DFT results

We ran PBEsol on Sr2ScAsO6 [R-3] and found that its density ρ is 5.50 g/cm3.

When monoclinic ScTaS$_{4}$ [P2/c] is calculated with r2SCAN+rVV10, the density ρ is 4.60 g/cm3, the decomposition energy (negative if stable) is 1 meV atom⁻¹ and the E$_{coh}$ is 5.69 eV atom⁻¹.

We ran Boltzmann equation in PET-MAD, on a structure that the potential relaxed and DFT didn't on cubic NaSrAs [F-43m] (temperature: 300, grain: 50) and found that its Tr(κ$_{L}$)/3 at 300 K (BTE, ML interatomic potential) is 3.37 W m⁻¹ K⁻¹, its lattice thermal conductivity along the most conductive direction at 300 K from the Boltzmann transport equation with a machine-learned potential is 3.37 W m⁻¹ K⁻¹, its κ$_{L}$ along the lowest-κ direction at 300 K (MLIP, BTE) is 3.37 W m⁻¹ K⁻¹, its max/min LTC anisotropy at 300 K (MLIP-BTE) is 1.00, its direction-averaged LTC in the isotopically pure limit at 300 K (MLP-based phonon BTE) is 3.37 W m⁻¹ K⁻¹ and its phonon ⟨Γ/ω⟩ at 300 K (MLIP, BTE) is 2.2 %.

When SrThN2 [P63/mmc] is calculated with r2SCAN+rVV10, the total magnetic moment per atom is 0.00 μB per atom.

We ran GW (G0W0@r2SCAN) on NaBeP [P4/nmm] and found that its calculated energy gap is 2.74 eV.

As measured, Li2WO4 (C2/c) has a volume of 10.36 Å³/atom (diffraction). When monoclinic lithium tungsten oxide (Li$_{2}$WO$_{4}$) [P2$_{1}$/c] is calculated with r²SCAN, the mean atomic volume is 10.4 A^3/atom.

We ran HSE06+D3 on monoclinic arsenic sulfoiodide (AsSI) [P2$_{1}$/c] and found that its mean atomic volume is 26.9 A^3/atom.

We ran r2SCAN+rVV10 on rhombohedral Zr$_{2}$BN [R-3m] and found that its density ρ is 6.66 g/cm3, its decomposition energy (negative if stable) is 44 meV atom⁻¹, its E$_{coh}$ is 7.15 eV atom⁻¹ and its density of states at the Fermi level is 0.30 per eV per atom.